Computed values

formula	symmetry	theory	remark	B_0 [GPa]	measured
tetragonal In2Au4PBi	I4/mmm, #139	GGA-PBEsol	-	88	-
ε-FeSi	-	PET-OMAD-S (machine-learned potential)	-	214	bulk modulus = 168 GPa (B20 cubic, 300 K, high-pressure powder XRD)
orthorhombic Mg3MnFe2Pt6	Cmmm, #65	GGA-PBEsol	not the ground state; doubtful: it relaxed to a cell whose proportions differ from the given one's by over 8%	164	-
NbNi2Si2	I4/mmm	PET-OMat-S (machine-learned potential)	-	190	-
monoclinic PbB2SeS3	C2, #5	GGA-PBEsol	-	50	-
Ti5CrSe6	P-31m	GGA-PBEsol	-	96	-
cubic Al3InTe4	Pm-3m, #221	GGA-PBEsol	-	57	-
half-Heusler TiIrSb	-	GGA-PBEsol	-	173	-
Zr4S7Te	R3m	GGA-PBEsol	-	40	-
orthorhombic Ta2AlW6Ti3	Imm2, #44	EAM (force field)	-	206	-
orthorhombic BaScCuTe3	Cmcm, #63	PET-OMAD-S (machine-learned potential)	-	41	-
monoclinic Sr2ZnAsSb	P21/m, #11	MACE-MPA-0 (machine-learned potential)	-	30	-
monoclinic MgSbO2F	P21/m, #11	rVV10	-	61	-
ZnBr3	C2	HSE	-	4	-
monoclinic Se	C2, #5	GGA-PBEsol	-	29	Se (phase not stated): bulk modulus = 9.1 GPa (measurement temperature between 1 and 300 K)
triclinic CuAg3In2	P1, #1	PET-OMat-S (machine-learned potential)	-	75	-